{"formula": "orthorhombic In3Al2P4Sb", "sg": "#44", "xc": "HISS+SOC", "calculated minimum direct energy gap [eV]": 1.625, "hole effective mass m_h* harmonically averaged over directions [m_e]": 0.356}
{"formula": "InAlBAs3", "sg": "Pmn21", "case": "on the lattice of InAlBP3", "xc": "HSE03", "calculated minimum direct energy gap [eV]": 0.587}
{"formula": "rhombohedral AlTe", "sg": "#160", "case": "at 8 GPa", "xc": "DFT (LDA)", "remark": "doubtful: the gap is so narrow that the bands may be crossed or inverted", "calculated minimum direct energy gap [eV]": 1.974}
{"formula": "orthorhombic CdMg2STe2", "sg": "#21", "xc": "DD-r2SCANH", "calculated minimum direct energy gap [eV]": 1.914}
{"formula": "rhombohedral As2S2Se", "sg": "#166", "xc": "DSH", "calculated minimum direct energy gap [eV]": 1.388}
{"formula": "trigonal YHfSbO6", "sg": "#149", "xc": "DD-r2SCANH+SOC", "calculated minimum direct energy gap [eV]": 6.473}
{"formula": "NaCa2SbO", "sg": "P4/mmm", "xc": "hybrid DFT (HSE06)", "calculated minimum direct energy gap [eV]": 1.385}
{"formula": "LaF2Cl", "sg": "R-3m", "xc": "DD-RSH-CAM", "calculated minimum direct energy gap [eV]": 9.498}
{"formula": "tetragonal perovskite KNbO3", "case": "uniaxial strain ∥ [001]: -4.5%, transverse dimensions constant", "xc": "hybrid DFT (HSE06)", "calculated minimum direct energy gap [eV]": 3.612}
{"formula": "monoclinic SrH2CaO2BrCl", "sg": "#8", "case": "constrained to the SrH2PbO2BrCl lattice", "xc": "DD-r2SCANH", "calculated minimum direct energy gap [eV]": 7.568}
{"formula": "KAlPH", "sg": "P63mc", "case": "on the lattice of RbAlPH", "xc": "optPBE-vdW", "calculated minimum direct energy gap [eV]": 2.546}
{"formula": "monoclinic CsRbHOI", "sg": "#8", "xc": "hybrid DFT (HSE06)", "remark": "doubtful: the cells may differ in a second way, such as a distortion that only some of them made, so their differences needn't come from the stated change", "calculated minimum direct energy gap [eV]": 4.721}
{"formula": "tetragonal Ba2Zn2PSbF2", "sg": "#99", "xc": "hybrid DFT (HSE06)", "calculated minimum direct energy gap [eV]": 0.592, "hole effective mass m_h* harmonically averaged over directions [m_e]": 0.345}
{"formula": "monoclinic Pb3GeSSe3", "sg": "#8", "xc": "vdW-DF3-opt1", "calculated minimum direct energy gap [eV]": 0.612}
{"formula": "tetragonal MgZn2O3", "sg": "#139", "observed": "MgZn2O3 (alloy, P63mc): band gap 3.99 eV (film, optical transmission)", "xc": "DD-RSH-CAM", "calculated minimum direct energy gap [eV]": 5.535}
{"formula": "trigonal CsPbInCl6", "sg": "#149", "case": "under uniaxial strain of -1.6% in the [11-20] direction", "xc": "r2SCAN+rVV10", "calculated minimum direct energy gap [eV]": 4.066}
{"formula": "trigonal MgHgZn2Se4", "sg": "#156", "xc": "WC", "calculated minimum direct energy gap [eV]": 0.298}
{"formula": "trigonal InGa3N4", "sg": "#156", "observed": "InGa3N4 (alloy, P63mc): band gap 2.55 eV (film, 105 nm, 295 K, optical transmission)", "xc": "HSE12", "calculated minimum direct energy gap [eV]": 2.252}
{"formula": "trigonal HfZrSnS6", "sg": "#149", "xc": "HSE06+D3(BJ)", "calculated minimum direct energy gap [eV]": 1.572, "hole effective mass m_h* harmonically averaged over directions [m_e]": 0.629, "Voigt–Reuss–Hill shear modulus [GPa]": 26.73, "Young's modulus (Voigt–Reuss–Hill average) [GPa]": 66.40, "second-order elastic constant C11 [GPa]": 135.9, "second-order elastic constant C12 [GPa]": 35.26}
{"formula": "KAgCl2", "sg": "R-3m", "xc": "mTASK", "calculated minimum direct energy gap [eV]": 6.128}
{"formula": "RbCN", "sg": "Pmmn", "xc": "M06-HF", "calculated minimum direct energy gap [eV]": 12.99}
{"formula": "SrTiO3", "sg": "P21/m", "case": "+1.5% uniaxial strain along [001]", "observed": "unstrained SrTiO3 (cubic perovskite, Pm-3m): smallest direct gap 3.77 eV (single crystal, 300 K, spectroscopic ellipsometry)", "xc": "r2SCAN+D3(BJ)-ATM", "calculated minimum direct energy gap [eV]": 4.614}
{"formula": "trigonal In3GaAl2N6", "sg": "#156", "case": "(0001) in-plane biaxial strain of +2.4%", "xc": "DFT-PBEsol", "calculated minimum direct energy gap [eV]": 0.536}
{"formula": "monoclinic Ga2S3", "sg": "#12", "observed": "Ga2S3 (monoclinic, Cc): band gap 3.05 eV (single crystal, 300 K, thermoreflectance)", "xc": "r2SCAN50", "calculated minimum direct energy gap [eV]": 5.194}
{"formula": "CuGaC4N4", "sg": "P-43m", "xc": "DD-r2SCANH", "calculated minimum direct energy gap [eV]": 6.635}
{"formula": "BeTe", "sg": "F-43m", "case": "-1.5% uniaxial strain along [001]", "observed": "unstrained BeTe (zinc blende, F-43m): smallest direct gap 4.1 eV (300 K, optical reflection)", "xc": "N12-SX", "calculated minimum direct energy gap [eV]": 4.328}
{"formula": "trigonal MgHg5S2Te4", "sg": "#156", "case": "at 6 GPa", "xc": "revM06", "calculated minimum direct energy gap [eV]": 1.234}
{"formula": "stibnite Sb2S3", "case": "under uniaxial strain of +2% in the [001] direction", "observed": "unstrained Sb2S3 (Pnma): smallest direct gap 1.72 eV (single crystal, optical absorption)", "xc": "HSE06+D3", "calculated minimum direct energy gap [eV]": 2.022, "strain energy E_s [meV per atom]": 0.932, "uniaxial stress (tension positive) [GPa]": 0.600}
{"formula": "hexagonal Al4SiC4", "sg": "#186", "case": "under uniaxial strain of +0.75% in the [11-20] direction", "observed": "unstrained Al4SiC4 (hexagonal wurtzite-type Al4SiC4, P63mc): smallest direct gap 3.2 eV (phase modulated spectroscopic ellipsometry)", "xc": "LC-ωPBE", "calculated minimum direct energy gap [eV]": 7.558}
{"formula": "trigonal CsKCd2As2", "sg": "#164", "xc": "hybrid DFT (HSE06)", "calculated minimum direct energy gap [eV]": 0.489}
{"formula": "trigonal InCdGaF6", "sg": "#149", "case": "+3.6% (0001) biaxial strain, out-of-plane dimension fixed", "xc": "PBE0+SOC", "calculated minimum direct energy gap [eV]": 4.861}
{"formula": "TiO2", "sg": "C2/m", "case": "on the lattice of HfO2", "observed": "unstrained TiO2 (anatase, I41/amd): smallest direct gap 3.5 eV", "xc": "hybrid DFT (HSE06)", "calculated minimum direct energy gap [eV]": 3.649}